DFT results

1. TeSO6 (No. 139), at 7.5 GPa: r²SCAN calculated band gap 0.00 eV
2. HgCdSeTe (No. 38): PBE calculated band gap 0.00 eV
3. Rb2Sn2H5Br (No. 123), at 1 GPa: PBE cell volume per atom 21.4 Å^3/atom
4. InGaS3 (No. 155): r²SCAN lattice constant a 6.389 Å, length of lattice vector c 17.15 Å, ρ 4.613 g/cm3, average nearest-neighbor distance 2.484 Å
5. tetradymite-type Sb2SeTe2 (No. 166): PBE+D3(BJ) cell volume per atom 29.7 Å^3/atom [experimental value: volume = 30.32 Å³/atom (302 K, diffraction)]
6. anatase-type SnO2 (I41/amd): LDA calculated band gap 1.71 eV [experimental value: SnO2 (rutile, P42/mnm): band gap = 3.7 eV]
7. Ga5AlN6 (No. 146), ε_[0001] = +1.6%, uniaxial: HSE06@PBE calculated band gap 3.17 eV
8. BaSi2 (No. 191): PBE+D3(BJ) formation energy per atom -0.38 eV per atom [experimental value: BaSi2 (Pnma): formation enthalpy = -36.6 kcal/mol (298 K)]
9. Ti2SiGe (P2/m), -1.2% uniaxial strain along [100]: PBE calculated band gap 0.00 eV
10. HfWO5 (No. 31), ε_[001] = -1%, uniaxial: PBE effective mass of electrons 0.79 m_0
11. CrTeO6 (No. 99): PBEsol lattice constant a 5.167 Å, length of lattice vector c 3.860 Å, ρ 4.441 g/cm3, average nearest-neighbor distance 1.765 Å
12. Al4P3As (R3m), -1% uniaxial strain along [11-20]: PBEsol directionally averaged hole effective mass (harmonic mean) 0.368 m_0, E_strain 0.816 meV/atom, tension-positive uniaxial stress -1.206 GPa
13. Sc2AlN3 (Immm), +0.5% biaxial strain in the (001) plane: MS2 cell volume per atom 10.6 Å^3/atom
14. Na6S5O (P31m): PBEsol cell volume per atom 20.8 Å^3/atom
15. awaruite (Ni3Fe): PBE bulk modulus B 195 GPa
16. Co2PtNiGe8 (No. 12), (001) in-plane biaxial strain of -0.8%: r²SCAN maximum first-shell bond length around platinum 2.593 Å, out-of-plane strain ε⊥ for the (001) orientation 0.890 %
17. ZrTiCu2 (No. 38), (100) in-plane biaxial strain of +0.8%: PBEsol maximum first-shell bond length around zirconium 3.172 Å, out-of-plane strain ε⊥ for the (100) orientation -0.819 %
18. Cu2NBr (No. 5): TPSS (remark: doubtful) average DOS within approximately ±0.2 eV of the Fermi level 0.219 states/eV per atom
19. Y2In3GaAs6 (No. 25), at 4 GPa: PBE+D2 average DOS within approximately ±0.4 eV of the Fermi level 0.346 states/eV per atom
20. NbAs (No. 109), lattice parameters set to NbP values: r²SCAN elastic stiffness c44 100.4 GPa, isotropic Poisson ratio (VRH) 0.308, longitudinal wave speed cL in a polycrystal 6.832 km s⁻¹, polycrystalline transverse sound velocity 3.597 km s⁻¹, Debye temperature from elastic constants 475.8 K [experimental value: unstrained NbAs (Weyl semimetal phase, I41md): Debye temperature = 450 K (single crystal, calorimetric, thermal relaxation calorimetry)]
21. ScGaN2 (C2): PBE average nearest-neighbor distance at the 6-coordinate Ga site 2.183 Å
22. NbTi2TaSi4 (No. 47), at 16 GPa: PET-OMat-S (machine-learned potential) cell volume per atom 14.1 Å^3/atom
23. PbSnSTe (C2/m), +1% uniaxial strain along [010]: LDA cell volume per atom 27.4 Å^3/atom
24. CuWS4 (No. 2): r²SCAN ρ 5.426 g/cm3, average nearest-neighbor distance 2.234 Å, lattice constant a 5.557 Å, b-axis length 5.908 Å, length of lattice vector c 7.314 Å, mean first-shell distance at the S site 2.330 Å